DFT results

| formula | space group | system | method | remark | result | experiment |
|---|---|---|---|---|---|---|
| trigonal Zn₃S₂Se | P3m1, No. 156 | - | PBE | - | harmonic mean of the directional hole effective masses 0.332 m_e | - |
| tetragonal Mg₂SnTiO₆ | P4/mmm, No. 123 | - | revTPSS | - | harmonic mean of the directional hole effective masses 1.287 m_e | - |
| KLiNb2O6 | C2 | +0.8% biaxial strain in the (001) plane | PBEsol | doubtful | harmonic mean of the directional hole effective masses 1.812 m_e | - |
| 2H delafossite copper(I) aluminate | - | - | PBE | doubtful | harmonic mean of the directional hole effective masses 4.934 m_e | CuAlO2 (delafossite 3R, R-3m): hole mass 0.9 m_e (single crystal, in the basal plane, 300 K, ARPES) |
| rhombohedral TiSiC₂ | R3m, No. 160 | - | LDA (VWN) | - | harmonic mean of the directional hole effective masses 1.325 m_e | - |
| tetragonal TlInClBr | P4mm, No. 99 | ε_[001] = +1%, uniaxial | LDA | - | harmonic mean of the directional hole effective masses 0.233 m_e; E_strained − E_unstrained 0.252 meV per atom; σ (uniaxial, tension positive) 0.304 GPa | - |
| AlB5N6 | Amm2 | at 1.5 GPa | rev-vdW-DF2 | doubtful | harmonic mean of the directional hole effective masses 1.138 m_e | - |
| bismuth trisulfide | - | ultrathin sheet, in-plane ε_xx = ε_yy = +2% | PBEsol | - | harmonic mean of the directional hole effective masses 1.013 m_e; E_strained − E_unstrained 6.128 meV per atom; average in-plane stress (tensile positive) 1.771 N/m | - |
| rhombohedral TiGeO₄ | R3̄m, No. 166 | - | r²SCAN | doubtful | harmonic mean of the directional hole effective masses 2.024 m_e | - |
| Al2PSb | R3m | -3% uniaxial strain along [0001], other dimensions held | PBE | - | harmonic mean of the directional hole effective masses 0.231 m_e; E_strained − E_unstrained 9.362 meV per atom; σ (uniaxial, tension positive) -4.019 GPa | - |
| tetragonal Pb₂ZrSnO₆ | P4mm, No. 99 | - | PBEsol | - | harmonic mean of the directional hole effective masses 0.992 m_e | - |
| tetragonal NaAg₂SbS₄ | I4̄2m, No. 121 | - | WC | - | harmonic mean of the directional hole effective masses 0.815 m_e | - |
| hexagonal GaBNP | P6̄m2, No. 187 | - | PBE+D3(BJ) | - | harmonic mean of the directional hole effective masses 0.242 m_e | - |
| orthorhombic Mg₃SSe₂ | Imm2, No. 44 | - | PBEsol | doubtful | harmonic mean of the directional hole effective masses 1.028 m_e | - |
| monoclinic InGaAlP₃ | Cm, No. 8 | ε_[010] = -4.5%, uniaxial | r²SCAN | - | harmonic mean of the directional hole effective masses 0.288 m_e; E_strained − E_unstrained 18.74 meV per atom; σ (uniaxial, tension positive) -6.103 GPa | - |
| antifluorite K2Se | Fm-3m | -1.5% biaxial strain in the (001) plane | PBEsol+SOC | doubtful | harmonic mean of the directional hole effective masses 2.593 m_e | - |
| trigonal Cd₅HgTe₆ | P3m1, No. 156 | - | LDA | doubtful: the gap is so narrow that the bands may be inverted | harmonic mean of the directional hole effective masses 0.077 m_e | - |
| monoclinic NaLiAl₂O₄ | Pc, No. 7 | (100)-plane biaxial strain: +2%, cell clamped out of plane | PBE | - | harmonic mean of the directional hole effective masses 2.761 m_e; E_strained − E_unstrained 2.385 meV per atom; half-trace of the in-plane stress tensor (compression negative) 1.610 GPa | - |
| rhombohedral AlLaO3 | R-3c | - | PBEsol | doubtful | harmonic mean of the directional hole effective masses 1.614 m_e | - |
| 4H-zinc(II) sulfide | - | under biaxial strain of +1.6% in the (101̄0) plane | PBEsol | - | harmonic mean of the directional hole effective masses 0.407 m_e; E_strained − E_unstrained 3.644 meV per atom; half-trace of the in-plane stress tensor (compression negative) 2.087 GPa | unstrained ZnS (phase not stated): hole mass 0.57 m_e (average weighted mass) |
| tetragonal K₂ClBr | P4/mmm, No. 123 | - | RPBE | - | harmonic mean of the directional hole effective masses 1.876 m_e | - |
| monoclinic AgH₄AsO₄ | P2/m, No. 10 | - | LDA | - | harmonic mean of the directional hole effective masses 1.372 m_e | - |
| orthorhombic KScHf₂O₆ | Amm2, No. 38 | 10 GPa | PBE | - | harmonic mean of the directional hole effective masses 1.756 m_e | - |
| tetragonal Ba₂TiSnO₆ | P4/mmm, No. 123 | 3 GPa | r²SCAN | doubtful | harmonic mean of the directional hole effective masses 1.446 m_e | - |
| rhombohedral Ca₂PI | R3̄m, No. 166 | under uniaxial strain of +2.4% in the [112̄0] direction, other dimensions fixed | PBE+D3(BJ) | - | harmonic mean of the directional hole effective masses 0.671 m_e; E_strained − E_unstrained 3.906 meV per atom; σ (uniaxial, tension positive) 1.786 GPa | - |
| monoclinic scandium orthoaluminate | C2/c, No. 15 | - | r²SCAN | - | harmonic mean of the directional hole effective masses 0.942 m_e | - |
| orthorhombic tantalum(V) oxide | Cmmm, No. 65 | ε_[100] = +3%, uniaxial | PBEsol | - | harmonic mean of the directional hole effective masses 2.232 m_e; E_strained − E_unstrained 9.793 meV per atom; σ (uniaxial, tension positive) 7.829 GPa | - |
| monoclinic MgZnO₂ | Cm, No. 8 | under uniaxial strain of +1.5% in the [100] direction, other dimensions fixed | PBE | - | harmonic mean of the directional hole effective masses 0.848 m_e; E_strained − E_unstrained 1.319 meV per atom; σ (uniaxial, tension positive) 2.573 GPa | - |
| Cu2InAlO4 | P-3m1 | - | RPBE | doubtful | harmonic mean of the directional hole effective masses 3.687 m_e | - |
| rhombohedral hafnium zirconate | R3̄m, No. 166 | - | SCAN | - | harmonic mean of the directional hole effective masses 0.707 m_e | - |
| Pb2TiSnO6 | Pmm2 | - | TPSS | - | harmonic mean of the directional hole effective masses 0.668 m_e | - |
| indium(II) selenide | - | ultrathin sheet, in-plane ε_xx = ε_yy = +1.5% | TPSS | - | harmonic mean of the directional hole effective masses 3.038 m_e; E_strained − E_unstrained 2.588 meV per atom; average in-plane stress (tensile positive) 0.872 N/m | - |